Simulation summary

beta′-CdAg
functional: r2SCAN+D3(BJ)
volume per atom: 18.3 Å³ per atom
experiment: volume 18.46 Å³/atom (diffraction)

SbI3, atomically thin sheet
functional: PW91
calculated lowest direct band-gap energy E_dir: 2.326 eV

ZrPbO3 [Amm2], at p = 3 GPa
functional: DFT (LDA)
volume per atom: 13.9 Å³ per atom
experiment: ZrPbO3 (Amm2) at ambient pressure: volume 14.36 Å³/atom (diffraction)

SnCdSb2 [R3m], uniaxially strained by +1.5% along [1-100], zero transverse strain
functional: MACE-MPA-0 (machine-learned potential)
strain energy per atom: 1.421 meV atom⁻¹
uniaxial tensile stress (negative in compression): 0.840 GPa

WPbS2Te2 [P3m1]
functional: DFT (LDA)
density of states within about 0.2 eV of the Fermi energy: 0.580 states/eV per atom

Zr2Si3C2Ge3 [R3m]
functional: DFT-PBE
volumetric mass density: 4.771 g/cc
avg. NN distance r_NN: 2.205 Å
lattice parameter a: 3.339 Å
unit cell dimension c: 55.00 Å
avg. 1NN shell distance (Zr site): 2.540 Å

ZrSi3O8 [P3m1]
functional: rigid-ion Morse (force field)
volume per atom: 20.5 Å³ per atom

W3NbS8 [P-6m2]
functional: PBE+D3(BJ)
volume per atom: 17.7 Å³ per atom

TiPt3S6Se2 [P3m1], -1.2% biaxial strain in the (0001) plane
functional: PBE+D3(BJ)
density of states within about 0.4 eV of the Fermi energy: 0.221 states/eV per atom
strain energy per atom: 3.083 meV atom⁻¹
mean in-plane normal stress in the tension-positive convention: -2.200 GPa

Ti4Co7Al6 [Im-3m]
functional: AM05
remark: doubtful: it includes the strain energy of another functional's geometry
E_form: -0.36 eV/atom

MoZrCN [P3m1], ε_[0001] = +1.5%, uniaxial
functional: DFT-PBEsol
volume per atom: 11.4 Å³ per atom

ordered In0.5Ga0.5Se0.5Te0.5 [P3m1], +5.4% shear deformation between [11-20] and [1-100]
functional: HSE06@PBE
calculated electronic band gap: 0.80 eV

BiSn2ScO6 [Imm2], biaxially strained by -4.5% in the (001) plane
functional: DFT-PBE
lattice parameter a: 5.714 Å
lattice parameter b: 7.898 Å
unit cell dimension c: 6.884 Å
volumetric mass density: 6.279 g/cc
avg. NN distance r_NN: 2.062 Å
d_min(O–first shell): 1.942 Å

ordered W0.5Mo0.5O3 [Cmm2]
functional: SevenNet-l3i5 (machine-learned potential)
volume per atom: 14.6 Å³ per atom

GeS [R3m]
functional: DFT-PBE
remark: without LO-TO splitting
highest Γ-point phonon frequency: 208 cm^-1

cubic perovskite AlYO3 [Pm-3m]
functional: GW (G0W0@PBE)
calculated electronic band gap: 4.56 eV

VZrN2 [P-6m2]
functional: DFT-PBE
remark: without LO-TO splitting
highest Γ-point phonon frequency: 648 cm^-1

ordered Si0.5Ge0.5 [P3m1], biaxially strained by +2.4% in the (0001) plane
functional: LAK
calculated lowest direct band-gap energy E_dir: 0.900 eV

Ruddlesden-Popper ZrBa2O4, ε_[110] = +1.5%, uniaxial
functional: rigid-ion Morse (force field)
volume per atom: 17.2 Å³ per atom
experiment: unstrained ZrBa2O4 (I4/mmm): volume 17.16 Å³/atom (diffraction)

Ba2CaTeO6 [I4/m]
functional: PW91
calculated electronic band gap: 3.10 eV

post-perovskite MgNaF3, relaxed from Cmcm
functional: r2SCAN+rVV10
volume per atom: 10.7 Å³ per atom
experiment: MgNaF3 (Pnma): volume 11.23 Å³/atom (225 K, diffraction)

PbCaZrSnO6 [F-43m]
functional: DFT-PBE
E_form: -2.23 eV/atom

ordered Sn0.2Si0.8C [P3m1], +1.5% biaxial (0001) strain at constant perpendicular cell length
functional: DFT-r2SCAN
m_e*: 0.33 mₑ

TiNbMo2O10 [P4mm]
functional: PET-OMat-S (machine-learned potential)
bulk modulus B: 61 GPa